SCAN+rVV10 predicts that InGa4Al3Sb8 (R3m) (remark: doubtful: it includes the strain energy of another functional's geometry) has an energy of formation of -0.14 eV/atom.
LDA predicts that KNaLiVS4 (I-4) has a mean electron mass of 1.28 m_e.
PET-OMat-S (machine-learned potential) predicts that Ti3MoRh2 (P4/mmm) has a shear modulus (Hill average) of 52.22 GPa, a Young's modulus (Hill average) of 142.7 GPa, an elastic constant C11 of 231.2 GPa, an elastic constant C12 of 181.0 GPa, an elastic constant C13 of 114.3 GPa and an elastic constant C33 of 320.0 GPa.
LAK predicts that Mn5Rh (P-62m) has a density of states within about 0.2 eV of the Fermi level of 1.176 states/eV per atom.
PBEsol predicts that Na3AuO (Pm-3m) has a volume of 18.9 Å³/atom.
PBEsol gives SiO2 (P21/c) (-0.8% biaxial strain in the (001) plane) a static permittivity of 4.1. When unstrained SiO2 (amorphous, fused quartz) is measured, the static permittivity is 3.9 (at 1 MHz).
HSE06 gives cubic antiperovskite Ca3GeO (Pm-3m) a computed band gap of 0.50 eV. As measured, Ca3GeO (Imma) has a band gap of 0.8 eV (powder, diffuse reflectance).
r²SCAN+D3(BJ) predicts that AsSeI (P21/m) (remark: without LO-TO splitting) has a top optical phonon of 249 cm-1.